First-principles data

At the r²SCAN level, CsK$_2$I$_3$ (P$\bar{3}$m1) shows a lowest zone-center optical phonon frequency (negative if imaginary) of 38.41 1/cm, a mean electronic dielectric constant ε$_∞$ of 2.709, a static refractive index n(0) averaged over directions of 1.646 and an optical birefringence (extraordinary minus ordinary) of 0.008.
At the GGA-PBEsol level, NbB4 (Immm) (on the lattice of CrB4) shows a lowest zone-center optical phonon frequency (negative if imaginary) of 409.3 1/cm.
At the PET-OMat-S (machine-learned potential) level, VRh (P2/m) (+2% (001) biaxial strain) shows a lowest zone-center optical phonon frequency (negative if imaginary) of 107.6 1/cm.
According to GGA-PBEsol, TiWGeSi$_3$ (P4mm) has a lowest zone-center optical phonon frequency (negative if imaginary) of 172.0 1/cm, a 300 K lattice-scattering resistivity in the basal plane of 14.68 micro-ohm cm, a c-axis electron-phonon resistivity at 300 K of 22.15 micro-ohm cm, an electron-phonon coupling parameter of 0.313 and a mean free path l$_e$ of conduction electrons at 300 K of 10.03 nm.
At the GGA-PBEsol level, Cu$_2$ZnSnS$_4$ (P$\bar{4}$2c) shows a lowest zone-center optical phonon frequency (negative if imaginary) of 64.96 1/cm, a Tr(κ$_L$)/3 at 300 K of 12.09 W/(m K), a κ$_{ph}$(300 K) perpendicular to the c axis of 12.16 W/(m K), a lattice thermal conductivity κ$_L$ along c at 300 K of 11.96 W/(m K) and a Tr(κ$_L$)/3 at 300 K with zero isotopic mass variance of 12.32 W/(m K). As measured, Cu2ZnSnS4 (I-4) has a thermal conductivity of 4.72 W/(m K) (300 K) and a thermal conductivity of 5.1 W/(m K) (single crystal, 295 K, 3-omega method).
At the GGA-PBEsol level, Cs$_4$SiGeS$_6$ (Cm) shows a lowest zone-center optical phonon frequency (negative if imaginary) of 27.28 1/cm.
According to MACE-MPA-0 (machine-learned potential), KCuC2 (P4/mmm) has a lowest zone-center optical phonon frequency (negative if imaginary) of 49.15 1/cm.
According to r2SCAN+D3(BJ), Hf3Se4Te2 (C2/m) has a lowest zone-center optical phonon frequency (negative if imaginary) of 50.31 1/cm.
At the PET-OMAD-S (machine-learned potential) level, Pt4Pd (R-3m) shows a lowest zone-center optical phonon frequency (negative if imaginary) of 39.59 1/cm.
At the rVV10 level, AuCl (Cmme) shows a lowest zone-center optical phonon frequency (negative if imaginary) of 55.50 1/cm.
According to r²SCAN, BNbO4 (F-43m) (+1% biaxial strain in the (001) plane) has a lowest zone-center optical phonon frequency (negative if imaginary) of 29.48 1/cm, a mean electronic dielectric constant ε$_∞$ of 2.699, a static refractive index n(0) averaged over directions of 1.643 and an optical birefringence (extraordinary minus ordinary) of -0.017.
At the GGA-PBEsol level, YHf$_2$B$_6$ (P6/mmm) shows a lowest zone-center optical phonon frequency (negative if imaginary) of 161.1 1/cm, a 300 K lattice-scattering resistivity in the basal plane of 6.470 micro-ohm cm, a c-axis electron-phonon resistivity at 300 K of 7.977 micro-ohm cm, an electron-phonon coupling parameter of 0.208 and a mean free path l$_e$ of conduction electrons at 300 K of 22.30 nm.